r2SCAN run on Rb3CmF8 in I4/mmm finished: depth of the opposite-spin VBM below the overall VBM = 0.36 eV, fully spin-polarised energy range at the bottom of the conduction band = 2.51 eV
r2SCAN run on Sr2Cr3As2O2 in I4/mmm finished: oxygen 2p occupation number per atom = 5.2, DOS-weighted average of E − EF over occupied O 2p states = -4.31 eV
r2SCAN+rVV10 run on C10H30N4NiO6 in P-1 finished: μ_Ni = 1.63 μ_B
r2SCAN run on La2PdCu in Amm2 finished: CIELAB lightness = 76, a* coordinate in CIELAB color space = -1, color parameter b* = 12, C* (CIELAB color) = 12
r2SCAN+rVV10 run on Fr2CdS2 in Ibam finished: me* (DOS) = 0.25 m₀, effective density of states at the conduction band edge at room temperature = 3.1e+18 cm⁻³, energy separation to the next conduction band = 1.72 eV, hole effective mass mh* = 3.6 m₀, m*_DOS,h = 6.7 m₀, VB effective density of states at room temperature = 4.3e+20 cm⁻³
r2SCAN run on Cs2KLaF6 in P21/c finished: heat of formation = -3.54 eV atom⁻¹
r2SCAN run on paracostibite (CoSbS) finished: modulus of rigidity = 90.8 GPa, tensile modulus = 218 GPa, Poisson coefficient = 0.20, D_calc = 7.01 g cm⁻³, bulk modulus −V(∂P/∂V) = 122 GPa, A^U = 0.16 [experiment: density = 6.97 g/cm³ (paracostibite, calculated from X-ray cell)]
r2SCAN run on LuPt in Pnma finished: cell volume per atom = 20.7 Å^3/atom
r2SCAN+rVV10 run on Ba2AlSnSe5 in Cmc2_1 finished: N(EF) including spin-orbit coupling = 0.44 per eV per atom
r2SCAN+rVV10 run on RbPaI2Br8 in P-1 finished: I–Br nearest-neighbor distance = 2.54 Å, Pa–Br nearest-neighbor distance = 2.68 Å, Rb–Br nearest-neighbor distance = 3.55 Å
r2SCAN+rVV10 run on CsCl-type SrTe finished: first-order pressure coefficient of the electronic gap = -41.5 meV/GPa, theoretical volume deformation potential of the band gap aV = 1.66 eV, theoretical aV (lowest direct gap) = 1.66 eV, bulk modulus −V(∂P/∂V) = 40.1 GPa [experiment: SrTe (Fm-3m): bulk modulus = 40 GPa (powder, high-pressure X-ray diffraction)]
r2SCAN run on AgSc(SO4)2 in C2/m finished: B/G = 1.84, longitudinal acoustic velocity = 4.31 km/s, shear wave velocity = 2.42 km/s, average speed of sound = 2.69 km/s, ΘD = 335 K, theoretical minimum κL = 0.89 W m⁻¹ K⁻¹
r2SCAN run on Ho5Au2Bi in I4/mcm finished: plasma frequency ωp = 2.23 eV, √⟨v_F²⟩ = 2.48 ×10⁵ m/s, ρλ = 26.7 ×10⁻¹⁶ Ω m², ωp,min = 2.02 eV, ωp,max = 2.59 eV, resistivity scaling figure of merit ρλ for the best axis = 21.5 ×10⁻¹⁶ Ω m²
r2SCAN run on CuFeCr4Se4S4 in F-43m finished: compression modulus = 83 GPa
r2SCAN shifted to the HSE06 gap run on Ca3ThPu2N6 in C2/m finished: theoretical energy difference ΔE (absorption onset minus band gap) = 0.00 eV, direct absorption onset at α = 10 μm⁻¹ = 1.40 eV, direct-transition absorption coefficient α(589 nm) = 13 per μm, limiting efficiency of a 0.5-micrometre-thick solar cell based on the direct absorption spectrum = 33.5 %
r2SCAN+rVV10 run on KNaPb2As2 in P3m1 finished: average partial charge on potassium by Bader partitioning = 0.74 e, average partial charge on sodium by Bader partitioning = 0.83 e, average partial charge on lead by Bader partitioning = 0.20 e, average partial charge on arsenic by Bader partitioning = -0.99 e